crystal & symmetry & system & method & remark & result & experimental value \\
\hline
fcc Ni & - & - & GGA-PBE & - & volume 10.8 Å³/atom & volume 10.94 Å³/atom (diffraction) \\
orthorhombic YTlOSe & Pmm2, #25 & biaxially strained by -0.8% in the (010) plane & GGA-PBEsol & - & theoretical smallest direct gap 1.353 eV & - \\
orthorhombic Ti$_{4}$CoAl$_{7}$ & Imm2, #44 & under biaxial strain of -4.5% in the (001) plane, other dimensions fixed & PBE+rVV10L & - & density of states within about 0.4 eV of the Fermi level 0.549 states/eV per atom & - \\
monoclinic TiGe$_{3}$O$_{8}$ & C2/m, #12 & - & r2SCAN+rVV10 & - & mean electron mass 1.36 m_e & - \\
A15 Cr$_{3}$Si & - & P = 8 GPa & GGA-PBE & - & volume 11.2 Å³/atom & Cr3Si (Pm-3n) at ambient pressure: volume 11.81 Å³/atom (diffraction) \\
orthorhombic Ba$_{2}$TiSnO$_{6}$ & Pmm2, #25 & - & MACE-MPA-0 (machine-learned potential) & - & volume 14.0 Å³/atom & - \\
tetragonal KScAg$_{4}$O$_{4}$ & I-4m2, #119 & - & SevenNet-l3i5 (machine-learned potential) & - & lowest optical phonon at the zone centre (negative if imaginary) -256.7 cm⁻¹ & - \\
monoclinic In$_{2}$GaAlO$_{6}$ & Cm, #8 & - & MACE-MPA-0+D3(BJ) (machine-learned potential) & without LO-TO splitting & top optical phonon 721 cm-1 & - \\
rhombohedral Al$_{4}$Cr$_{3}$C$_{6}$ & R-3m, #166 & in the Al$_{4}$Ta$_{3}$C$_{6}$ lattice & GGA-PBE & - & net moment 0.43 μB/atom & - \\
orthorhombic ordered Ge$_{0.2}$Si$_{0.8}$C & Imm2, #44 & - & r²SCAN & - & density 3.827 g/cm³; mean distance to the nearest neighbour 1.889 Å; lattice constant a 3.109 Å; lattice constant b 15.55 Å; lattice constant c 4.396 Å; mean distance from the Ge site to its 4 nearest neighbours 1.964 Å & - \\
cubic K2AgGaF6 & No. 225 & at the lattice parameters of K2AgInF6 & GGA-PBEsol & doubtful & mean distance from the Ga site to its 6 nearest neighbours 1.934 Å & - \\
hexagonal ordered Ta$_{0.5}$Nb$_{0.5}$C & P-6m2, #187 & P = 20 GPa & GGA-PBEsol & - & volume 12.1 Å³/atom & - \\
corundum-type In$_{2}$O$_{3}$ & R-3c, #167 & - & HSE06@PBE & - & theoretical band gap 2.65 eV & optical gap 3.7 eV (corundum (α)) \\
orthorhombic Na$_{2}$PtO$_{2}$ & Immm, #71 & uniaxial [001] strain of +1.5% & HSE & doubtful: the k-points may have missed a band edge, or a crossing of bands & theoretical band gap 3.14 eV & - \\
tetragonal SrZrO$_{3}$ & - & uniaxial [001] strain of +1.6% & BLYP & - & mean electron mass 0.72 m_e & - \\
orthorhombic Sc$_{2}$InAlN$_{4}$ & Cmmm, #65 & - & WC & - & theoretical smallest direct gap 0.871 eV & - \\
Fe$_{2}$AsI & - & ultrathin sheet, -0.5% in-plane uniaxial strain perpendicular to the shortest lattice vector & HSE & - & theoretical band gap 0.00 eV & - \\
rhombohedral Al$_{2}$CTe & R3m, #160 & - & GGA-PBEsol & - & volume 18.9 Å³/atom & - \\
orthorhombic ordered InAs$_{0.625}$Sb$_{0.375}$ & Pmm2, #25 & Pmm2 chemical order, 54% hetero-pairs & PW91 & doubtful: it includes the strain energy of another functional's geometry & energy of formation -0.19 eV/atom & - \\
trigonal PbSn$_{2}$Se$_{3}$ & P-3m1, #164 & uniaxial [0001] strain of -4.5% & GGA-PBEsol & - & lattice constant a 4.308 Å; lattice constant c 9.940 Å; density 7.085 g/cm³; mean distance to the nearest neighbour 2.978 Å; shortest distance from Se to its first shell of neighbours 2.968 Å; longest distance from Se to its first shell of neighbours 3.029 Å & - \\
LaO & Fm-3m & on the lattice of CeO & MACE-MPA-0 (machine-learned potential) & - & longitudinal speed of sound in a polycrystal 6.420 km/s; transverse speed of sound in a polycrystal 2.983 km/s; elastic Debye temperature 401.2 K & unstrained LaO (Fm-3m): Debye temperature 305 K (polycrystal, calorimetric, normal-state heat capacity) \\
cubic NaBaZrNbO$_{6}$ & F-43m, #216 & - & optB88-vdW & - & theoretical band gap 2.21 eV & - \\
trigonal AuCuSn$_{2}$ & P3m1, #156 & - & GGA-PBE & - & volume 21.5 Å³/atom & - \\
monoclinic Hf$_{3}$Ta$_{3}$BC$_{5}$ & Cm, #8 & biaxially strained by +1.6% in the (001) plane & GGA-PBE & - & density of states within about 0.4 eV of the Fermi level 0.267 states/eV per atom & - \\
PbSrHf$_{2}$O$_{6}$ & Pmm2 & on the lattice of BaSrHf2O6 & GGA-PBE & - & mean distance to the nearest neighbour 2.173 Å; mean distance from the Pb site to its 12 nearest neighbours 3.020 Å & - \\
rhombohedral InAlPAs & R3m, #160 & - & PBEsol+D3 & - & volume 24.0 Å³/atom & - \\
hexagonal GaSc$_{5}$N$_{6}$ & P-6m2, #187 & - & DFT-LDA & - & hole mass (harmonic mean over directions) 0.315 m_e & - \\
C & - & ultrathin sheet, under an in-plane biaxial strain of +2.4% & rSCAN & without LO-TO splitting & top optical phonon 1469 cm-1 & - \\
Sc3AlN4 & P21/m & -3.6% biaxial strain in the (001) plane, other dimensions held & PET-MAD-S 1.6 (machine-learned potential) & - & energy relative to the unstrained cell 50.77 meV/atom; mean in-plane stress, positive in tension -23.23 GPa & - \\
trigonal W$_{2}$MoReS$_{8}$ & P3m1, #156 & P = 4 GPa & GFN1-xTB (tight binding) & doubtful: it relaxed to a cell whose proportions differ from the given one's by over 8% & theoretical band gap 0.00 eV & - \\
orthorhombic EuW$_{2}$Fe$_{10}$ & Immm, #71 & - & PBE+U & - & lattice constant a 4.697 Å; lattice constant b 8.604 Å; lattice constant c 8.715 Å & - \\
Hf$_{2}$SrBaO$_{6}$ & P4/mmm & +3% biaxial strain in the (001) plane & r²SCAN & - & strain normal to the (001) plane -1.299 % & - \\